First-principles data

Compound  Symmetry  Case  Theory  Remark  Result  observed
Mg2Zn4Se4STe  P1  -  r2SCAN  -  hole conductivity effective mass (directional harmonic mean) 0.379 m₀; highest Γ-point phonon frequency of the simulation cell 336.5 1/cm; ΔH_mix relative to Mg2Zn4S5Te (P3) and Mg2Zn4Se5Te (P3) -1.852 meV per atom  -
rutile VO2  P42/mnm, no. 136  +2% uniaxial strain along [110], other dimensions held  BEEF-vdW  -  near-Fermi-level density of states (DOS, window half-width ≈ 0.2 eV) 0.557 states/eV per atom; spin polarisation in the vicinity of the Fermi level 99.55 %; maximum site-projected spin moment 1.108 Bohr magnetons; energy difference ΔE with respect to the unstrained lattice 5.146 meV per atom; stress along the uniaxial loading direction (positive for tension) 8.308 GPa  -
SnGe5C2  R3m  -1.5% biaxial strain in the (0001) plane  PBEsol  -  frequency of the lowest Γ-point optical mode (negative values denote imaginary frequencies) 47.89 1/cm  -
LaRuGe  P4/nmm, no. 129  -  PBEsol  -  basal-plane ρe-ph at 300 K 64.43 μΩ·cm; phonon resistivity ρph parallel to c at T = 300 K 43.05 μΩ·cm; electron-phonon coupling constant λ 0.508; electron MFP at 300 K 2.932 nm  -
YAlO3  Imma, no. 74  -  PBEsol  -  hole conductivity effective mass (directional harmonic mean) 0.988 m₀; shear modulus (VRH average) 103.6 GPa; Young's modulus (Voigt–Reuss–Hill average) 264.8 GPa; highest Γ-point phonon frequency of the simulation cell 756.8 1/cm; ν_VRH 0.278; longitudinal wave velocity of the polycrystalline aggregate 7.899 km s⁻¹  YAlO3 (Pnma): longitudinal speed of sound 8.127 km/s (isotropic value from measured K)
BaCaPtAl  R3m, no. 160  -  r2SCAN  -  mean atomic volume 34 Å3/atom  -
Ca6Se3S2  C2/m, no. 12  -  LDA  -  highest Γ-point phonon frequency of the simulation cell 266.5 1/cm  -
CsLaLuF7  Amm2, no. 38  -  PBEsol  doubtful: two programs disagree under PBEsol  me* 0.70 m₀  -
Cu2HgGeS2Se2  C2, no. 5  -  r2SCAN+rVV10  doubtful: the gap is so narrow that the bands may be crossed or inverted  calculated band gap 0.1 eV  -
Sc2Au3Zn  P-3m1  -  PET-OMat-S (machine-learned potential)  -  frequency of the lowest Γ-point optical mode (negative values denote imaginary frequencies) 42.67 1/cm  -
HfZr2S2Se4  P3m1, no. 156  -  r2SCAN+D3(BJ)  -  mean atomic volume 24 Å3/atom  -
Ta2NbWCu2  Cmmm, no. 65  -  r2SCAN+SOC  -  enthalpy of formation 0.1 eV per atom  -
Mn2FeGe  F-43m  -  MACE-MPA-0 (machine-learned potential)  -  enthalpy of formation -0.1 eV per atom  -
AgCd2GaSe2S2  Fmm2  -  LDA (VWN)  -  calculated band gap 0.5 eV  -
HfZrMoIr  F-43m, no. 216  -  BEEF-vdW  -  K0 182 GPa  -
CsKRb3F5  Cm, no. 8  -  PET-MAD-S 1.6+D3(BJ) (machine-learned potential)  -  K0 32 GPa  -
TaNb5N6  P-6, no. 174  -  LDA  -  mean atomic volume 11 Å3/atom  -
ordered Mg0.4Zn0.6Te  I-4m2, no. 119  +0.75% uniaxial strain along [110]  MACE-MPA-0 (machine-learned potential)  -  energy difference ΔE with respect to the unstrained lattice 0.150 meV per atom; stress along the uniaxial loading direction (positive for tension) 0.204 GPa  -
PtNiCu2  Pmm2, no. 25  -  HSE06  -  calculated band gap 0.0 eV  -
ScNi4Ag  F-43m  -  PET-OMat-S (machine-learned potential)  without LO-TO splitting  highest phonon wavenumber at q = 0 (without LO–TO splitting) 347 1/cm  -
Sr2BN2I  R-3m, no. 166  -  revTPSS  -  mean atomic volume 24 Å3/atom  Sr2BN2I (P21/m): volume 23.97 Å³/atom (diffraction)
Ti2TaCd  Fm-3m  -  MACE-MPA-0 (machine-learned potential)  -  longitudinal wave velocity of the polycrystalline aggregate 4.322 km s⁻¹; transverse sound velocity vt of the polycrystalline aggregate 2.093 km s⁻¹; Debye temperature from elastic constants 269.5 K  -
BaNiBr6  R-3m, no. 166  -  PBEsol  -  enthalpy of formation -1.1 eV per atom  -
LaNiSn2Ge  I4mm, no. 107  -  PBEsol  -  K0 86 GPa  -
rhombohedral BaTiO3  R3m, no. 160  -  PBEsol  -  lattice thermal conductivity at 300 K, averaged over x, y and z 6.297 W/m·K; lattice thermal conductivity κ⊥ (normal to c) at 300 K 6.413 W/m·K; c-axis lattice thermal conductivity at 300 K 6.064 W/m·K; κl,avg (300 K, no isotope scattering) 6.322 W/m·K  BaTiO3 (P4mm): thermal conductivity 3 W/(m K) (ceramic), thermal conductivity 5.5 W/(m K) (in the basal plane, 300 K, steady state), thermal conductivity 2.7 W/(m K) (single crystal, along c, 295 K, scanning thermal microscopy)
NbZrTa2N4  Pmm2  -  r2SCAN+rVV10  -  near-Fermi-level density of states (DOS, window half-width ≈ 0.2 eV) 0.329 states/eV per atom  -
MgH4O2I2  C2/m, no. 12  -  r2SCAN+D3(BJ)  -  enthalpy of formation -1.3 eV per atom  -
SrRu2O6  P-31m  +0.8% biaxial strain in the (10-10) plane  PET-MAD-S 1.6 (machine-learned potential)  without LO-TO splitting  highest phonon wavenumber at q = 0 (without LO–TO splitting) 644 1/cm  unstrained SrRu2O6 (layered hexagonal, Ru honeycomb, P-31m): highest zone-centre phonon 632.5 cm⁻¹ (powder, 300 K, polarized Raman)
MgAu2Al  P4/mmm, no. 123  -  MACE-MPA-0 (machine-learned potential)  -  shear modulus (VRH average) 25.87 GPa; Young's modulus (Voigt–Reuss–Hill average) 71.21 GPa; elastic constant C11 141.3 GPa; elastic constant C12 56.22 GPa; elastic constant C13 88.81 GPa; elastic constant C33 115.7 GPa  -
ordered Mg0.8Zn0.2O  I4/m, no. 87  -  rigid-ion Morse (force field)  -  frequency of the lowest Γ-point optical mode (negative values denote imaginary frequencies) 199.5 1/cm  -
CdHg2Zn2Se5  I-4m2, no. 119  on the lattice of MgHg2Zn2Se5  GW (G₀W₀@r2SCAN)  -  calculated direct band gap 0.889 eV  -
MgHgZn3Se5  R3m, no. 160  -  MACE-MPA-0 (machine-learned potential)  -  mean atomic volume 26 Å3/atom  -